Calculated properties

Formula	Symmetry	Case	Method	Remark	Result	expt.
Lu3S4	Cmmm	-	DFT-r2SCAN	-	current spin polarisation (positive for majority spin) 0.00 %; smallest principal value of the plasma frequency tensor 3.41 eV; plasma frequency maximized over polarization directions 4.31 eV; ρλ product 25.4 10⁻¹⁶ Ω m²; ρ × λ (best axis) 22.7 10⁻¹⁶ Ω m²; resistivity × electron MFP, worst axis 31.3 10⁻¹⁶ Ω m²	-
Rb2TiIr2WO12	Cm	-	DFT-r2SCAN	-	highest magnetic moment on any atom 0.95 Bohr magnetons; magnetic polarization J 0.00 T; energy by which FM order is favored over the best competing order -30 meV per magnetic atom	-
CsCuPTeSe2	P2_1/c	-	DFT-r2SCAN	-	density 4.52 g/cm3; E_coh 3.10 eV/atom	-
Sc6TeO12	R-3	-	DFT-HSE06	-	calculated band gap Eg 5.47 eV	-
Pr2BC2	C2/m	-	DFT-r2SCAN	4f moments left out	magnetization M 0.00 Bohr magnetons per atom	-
DyTa7O19	P-6c2	(10-11) surface plane	DFT-r2SCAN	-	surface formation energy 1.31 J/m²	-
HfNiSi	P6_3/mmc	no spin	DFT-r2SCAN	-	density 9.85 g/cm3; E_coh 6.01 eV/atom; N(EF) 0.605 per eV per atom	-
IrTe3	Im-3	-	r2SCAN+rVV10	-	bulk modulus K 84 GPa	-
Be4BC	P4/mmm	spin-orbit: if heavy	DFT-r2SCAN	-	lowest principal value of ρe-ph at room temperature from r2SCAN with any correction for spin-orbit interaction 7.53 μΩ cm; resistivity anisotropy ρ_max/ρ_min (r2SCAN, with any spin-orbit correction) 1.52; phonon-limited resistivity at 77 K from the Ziman formula (r2SCAN, including any spin-orbit correction) 0.23 μΩ cm; temperature coefficient of the phonon-limited resistivity at room temperature (r2SCAN, with any spin-orbit correction) 0.575 % per K; electron transport relaxation time τtr at room temperature (Drude model, r2SCAN, incl. any SOC correction) 15.0 fs; Drude plasma energy at the r2SCAN level, with any correction for the spin-orbit interaction 6.19 eV	-
double half-Heusler Ti2FeNiSb2	I-42d	-	HSEsol	-	highest magnetic moment on any atom 2.03 Bohr magnetons; magnetic polarization J 0.00 T	-
SrCuSi	P6_3/mmc	-	DFT-r2SCAN	-	magnetization M 0.00 Bohr magnetons per atom	-
beta-beryllia	-	-	DFT-HSE06	-	calculated band gap Eg 9.14 eV	BeO (P63mc): band gap 10.6 eV
MgIn	Fd-3m	-	DFT-r2SCAN	-	V/N 23.4 Å^3/atom	MgIn (P4/mmm): volume 23.03 Å³/atom (diffraction)
D03 Ta3W	-	(110) surface plane	DFT-r2SCAN	-	surface formation energy 2.79 J/m²	-
Ba2LaTaO6	P2_1/c	temperature: 300	DFT-HSE06	-	lattice contribution to the thermal conductivity at room temperature, maximum over all directions (Boltzmann transport, HSE06) 1.15 W m⁻¹ K⁻¹; isotopically pure mean κL at room temperature (HSE06, BTE) 1.13 W m⁻¹ K⁻¹; 4ph share of the total scattering rate of heat-carrying phonons at room temperature (HSE06 phonon BTE) 21.3 %; phonon mean free path at which the normalized cumulative κL reaches 0.5 (BTE with HSE06, T = 300 K) 1.5 nm; a-axis lattice thermal conductivity at room temperature (BTE, HSE06) 1.15 W m⁻¹ K⁻¹; HSE06 phonon thermal conductivity in the b direction at room temperature from Boltzmann transport theory 1.15 W m⁻¹ K⁻¹	-
Sn (elemental tin)	Fm-3m	-	r2SCAN+rVV10	-	V/N 26.8 Å^3/atom	Sn (I41/amd): volume 27.05 Å³/atom (diffraction)
Ta3O7F	Cmmm	-	DFT-r2SCAN	-	magnetization M 0.00 Bohr magnetons per atom	-
L12 triiron aluminide	-	-	DFT-r2SCAN	-	magnetization M 1.80 Bohr magnetons per atom	Fe3Al (Fm-3m): saturation moment per atom 1.3 μB
LuNi2CuZn2	Cmmm	-	phonons alone in PBEsol, at 300 K, with spin-orbit coupling	-	intrinsic (phonon-limited) resistivity ρe-ph at room temperature with spin-orbit coupling (SOC) 10.03 μΩ cm; electronic mean free path ℓ at room temperature with spin–orbit interaction 11.1 nm	-
NbP2S8	P-4n2	-	perturbation theory (r2SCAN)	-	electronic dielectric constant supplied to AMSET 4.9	-
Be2Ga4Sn2SiO14	P1	-	DFT-HSE06	-	V/N 9.6 Å^3/atom	-
Ga2SnTe	I-42d	-	r2SCAN+rVV10	-	V/N 29.5 Å^3/atom	-
ScGa3O6	R3	-	DFT-HSE06	-	calculated band gap Eg 5.13 eV	-
Cs3TlHf2O6	Ama2	-	DD-r2SCANH with spin-orbit coupling	-	calculated band gap Eg 5.28 eV	-
Ta3W4GeSi13	I4mm	-	r2SCAN+rVV10	-	magnetization M 0.00 Bohr magnetons per atom	-
Cu3Ta7O19	P2_1/m	-	r2SCAN+U	-	ΔHf -2.78 eV/atom	-
La2Gd2Cu2MnO10	P2_1/c	-	r2SCAN+U	the magnetic order is undecided	magnetization M 0.00 Bohr magnetons per atom	-
TlBi	P6_3/mmc	-	DFT (LDA)	-	V/N 28.9 Å^3/atom	-
Pm2GeO5	P2_1/c	-	DFT-r2SCAN	-	density 6.46 g/cm3; signed distance to the hull of all other phases (positive above) -15 meV per atom	-
K8Ba4Y4Se11SI3Br	P2_1/m	-	DFT-r2SCAN	-	V/N 33.1 Å^3/atom	-
Ni17O4(AsO6)2(AsO4)4	P2/m	-	r2SCAN+U	-	highest magnetic moment on any atom 1.69 Bohr magnetons; magnetic polarization J 0.00 T; energy by which FM order is favored over the best competing order -47 meV per magnetic atom	-
Mo2O5F2	Cm	-	DFT-HSE06	-	calculated min. direct gap 2.86 eV; calculated band gap in the presence of spin-orbit coupling 1.58 eV	-